Computed values

At the r2SCAN meta-GGA level, cubic BaNbO3 shows a bulk elastic modulus of 185 GPa. According to MACE-MPA-0 (machine-learned potential), Sr3PbHf2O9 [P-3m1] (remark: without LO-TO splitting) has a highest Γ-point phonon frequency of 789 cm-1. According to HSE06 hybrid DFT, AgLa2O3H [Immm] (remark: doubtful: it includes the strain energy of another functional's geometry) has an enthalpy of formation of -2.05 eV/atom. At the r2SCAN meta-GGA level, SiGeC2 [P3m1] (4 GPa) shows an effective mass of electrons of 0.38 m0. At the DFT (PBEsol) level, NaClF [I4/mmm] shows an orientationally averaged effective hole mass (harmonic average) of 1.753 m0. At the DFT (PBEsol) level, MnPtNi2 [P4/mmm] shows an enthalpy of formation of -0.20 eV/atom. According to HSE06 hybrid DFT, Al3GaSe6 [Cm] ((001) plane strained biaxially by +1.5%) has a calculated minimum vertical band gap of 3.102 eV, an orientationally averaged effective hole mass (harmonic average) of 0.596 m0, a strain energy per atom of 2.279 meV per atom and a ⟨σ∥⟩ (tension positive) of 0.928 GPa. At the AK13 level, ZnAc2O4 [I4/mmm] ((001) plane strained biaxially by +1%) shows an effective mass of electrons of 0.62 m0. According to vdW-DF2, NiCl3 [R-3] has an elastic stiffness c11 of 39.93 GPa, an elastic stiffness c12 of 37.48 GPa, an elastic stiffness c13 of 9.68 GPa, an elastic stiffness c33 of 27.92 GPa, an elastic stiffness c44 of 0.10 GPa and a maximum spin magnetic moment on a single atom of 0.792 μB. According to r²SCAN+D3(BJ), AlGaPbBr6 [R3] (+1% uniaxial strain along [11-20], other dimensions held) has an orientationally averaged effective hole mass (harmonic average) of 1.174 m0, a strain energy per atom of 0.119 meV per atom and a uniaxial stress (tension positive) of 0.192 GPa. At the HSE06 hybrid DFT level, InAl2As3 [Cm] (Cm configuration) shows a calculated band-gap energy of 1.91 eV. At the MACE-MPA-0 (machine-learned potential) level, BaLi4Sb2 [R-3m] shows a G_VRH of 20.91 GPa, a polycrystalline Young's modulus (Hill) of 50.18 GPa, a ν (Hill average) of 0.200, a polycrystalline longitudinal sound velocity of 3.754 km/s, a transverse sound velocity vt of the polycrystalline aggregate of 2.299 km/s and an elastic Debye temperature θD of 260.2 K. At the rev-vdW-DF2 level, Ti2VS4Te2 [P3m1] (same cell size and shape as W2VS4Te2) shows a DOS within ~0.2 eV of EF of 0.539 states/eV per atom, a spin polarization near the Fermi level of -3.14 % and a maximum spin magnetic moment on a single atom of 0.725 μB. At the r2SCAN meta-GGA level, Co4SiGe [Pmc21] shows a DOS within ~0.4 eV of EF of 0.706 states/eV per atom, a spin polarization near the Fermi level of -38.93 % and a maximum spin magnetic moment on a single atom of 1.096 μB. According to r2SCAN meta-GGA, SnGeSi4C4 [Cm] (3 GPa) has a d_max from Si to its first coordination shell of 1.940 Å and a dilatation ΔV/V of -1.746 %. At the MVS level, RuNiGe2Si2 [R-3m] shows a DOS within ~0.2 eV of EF of 0.365 states/eV per atom. According to DFT-LDA, SrTaBr7 [P21/m] (remark: doubtful: the cells may differ in a second way, such as a distortion that only some of them made, so their differences needn't come from the stated change) has an orientationally averaged effective hole mass (harmonic average) of 5.138 m0. According to SCAN+rVV10, Fe7Ge [Fm-3m] (same cell size and shape as Ni7Ge) has a calculated band-gap energy of 0.00 eV. At the r2SCAN meta-GGA level, FePd8Cu2 [C2/m] ((001) plane strained biaxially by +1%) shows a net spin moment of 0.51 μB per atom. At the SOGGA level, V4InAlC2 [P-6m2] shows a DOS within ~0.2 eV of EF of 0.583 states/eV per atom. According to WC, FePt3Cd2 [P4/mmm] (same cell size and shape as FePt3Zn2) has a DOS within ~0.2 eV of EF of 0.562 states/eV per atom, a spin polarization near the Fermi level of -50.00 % and a maximum spin magnetic moment on a single atom of 2.986 μB. At the r2SCAN meta-GGA level, CaPbMo2O8 [I-4] shows an effective mass of electrons of 2.12 m0. According to HSE06 hybrid DFT, In3Ga4P4As3 [R3m] has an average volume per atom of 23.7 Å^3/atom. At the HSE06 hybrid DFT level, Pd3Ag2Bi [Cmmm] (same cell size and shape as Pd3Ag2Sn) shows a DOS within ~0.2 eV of EF of 0.364 states/eV per atom. According to vdW-DF, Hf3Zr2MnGaSb2 [Amm2] (ferromagnetic) (remark: doubtful: it includes the strain energy of another functional's geometry) has an enthalpy of formation of -0.27 eV/atom. At the HSE06 hybrid DFT level, Ba2SrCu3As3 [R32] (remark: doubtful) shows a calculated minimum vertical band gap of 0.621 eV. According to DFT (PBEsol), CrPdAu6 [C2/m] has a net spin moment of 0.51 μB per atom. At the r²SCAN+D3(BJ) level, HfSHCl [R3m] shows an effective mass of electrons of 0.83 m0. At the r2SCAN meta-GGA level, NaCl-type CdS shows an average volume per atom of 20.3 Å^3/atom. In the lab, CdS (F-43m) shows a volume of 24.81 Å³/atom (diffraction). According to DFT-LDA, HgCl2 [Pnma] (+3% biaxial strain in the (100) plane) has a calculated band-gap energy of 2.82 eV. As measured, unstrained HgCl2 (Pnma) has a band gap of 4.4 eV. According to HSE06 hybrid DFT, CsSnPBr6 [P312] has an effective mass of electrons of 0.68 m0. According to HISS, Hf4B2GeZn [P-6m2] has an average volume per atom of 17.4 Å^3/atom.